DFT results

## C1 Si9 Sn4 in Cm, monoclinic, -0.8% uniaxial strain along [001]
PBEsol results
computed band gap: 0.00 eV

## Hf2 Pd1 Sb3 in P-4m2, tetragonal
HSE12s results
computed band gap: 0.00 eV

## As1 K2 P1 Si1 in Ima2, orthorhombic, -1.6% uniaxial strain along [001]
LDA results
computed band gap: 0.94 eV

## Be4 Mg1 S1 Se4 in R3m, rhombohedral
GW (G0W0 from r2SCAN) results
computed band gap: 3.44 eV

## ordered CaSe0.8Te0.2 in I4/m, tetragonal
HSE06 results
computed band gap: 2.84 eV

## V7Pd9 in I4/mmm
HSE06 results
computed band gap: 0.00 eV

## C2 Nb3 Sn2 Ti1 in P3m1, trigonal
HSE06 results
computed band gap: 0.00 eV

## α-NbO2 in I41/a, tetragonal, +1% biaxial strain in the (001) plane, other dimensions held
revTPSS results
computed band gap: 0.38 eV
observed: unstrained NbO2 (I41/a): band gap 0.88 eV

## C1 In2 La6 in Fm-3m, cubic, at 1.5 GPa
PBEsol results
computed band gap: 0.00 eV

## C6H2Cl2O4 in P21/c, monoclinic, +2% biaxial strain in the (001) plane
HSE06+D3 results
computed band gap: 2.09 eV

## Hf5Ti3W6 in Pm
HSE12s results
computed band gap: 0.00 eV

## Cs1 Na1 O4 Os1 in I-4, tetragonal
vdW-DF3-opt1 results
computed band gap: 1.20 eV

## As1 Au1 S1 in Pca21, orthorhombic
SCAN results
computed band gap: 0.63 eV

## Nb1 S2 in Pa-3, cubic
HISS results
computed band gap: 0.00 eV
observed: Nb1 S2 (P63/mmc): band gap 0 eV (a metal, no gap)

## Ni9 Ti1 Y1 Zr1 in R3m, rhombohedral, -2% biaxial strain in the (0001) plane
PBEsol results
computed band gap: 0.00 eV

## Co7 Ir2 Ni1 in P3m1, trigonal, at 10 GPa
LDA results
computed band gap: 0.00 eV

## In1 N1 in P42/mnm, tetragonal
HSE06 results
computed band gap: 0.82 eV
observed: In1 N1 (phase not stated): band gap 0.7 eV (approximate, revised value)

## Li2 Nb1 O4 Tl1 in I-42m, tetragonal
HSE06 results
computed band gap: 4.30 eV

## TlAuSe in Cmcm
BEEF-vdW results
computed band gap: 0.77 eV

## Pt4 Sc1 Sr3 in P4/mmm, tetragonal
LDA (VWN) results
computed band gap: 0.00 eV

## S3 Se3 Ti1 Zr2 in R3, rhombohedral, -0.5% uniaxial strain along [11-20]
HSE06+D3 results
computed band gap: 0.90 eV

## C1 F4 in C2/c, monoclinic
HSE06+D3 results
computed band gap: 11.81 eV

## Co2 Si2 V1 in I4/mmm, tetragonal, on the lattice of Co2ZrSi2
PBEsol+DMFT results
computed band gap: 0.00 eV

## Cd2 Hg2 S2 Se1 Te1 in Cm, monoclinic, R3m order
r2SCAN results
computed band gap: 0.00 eV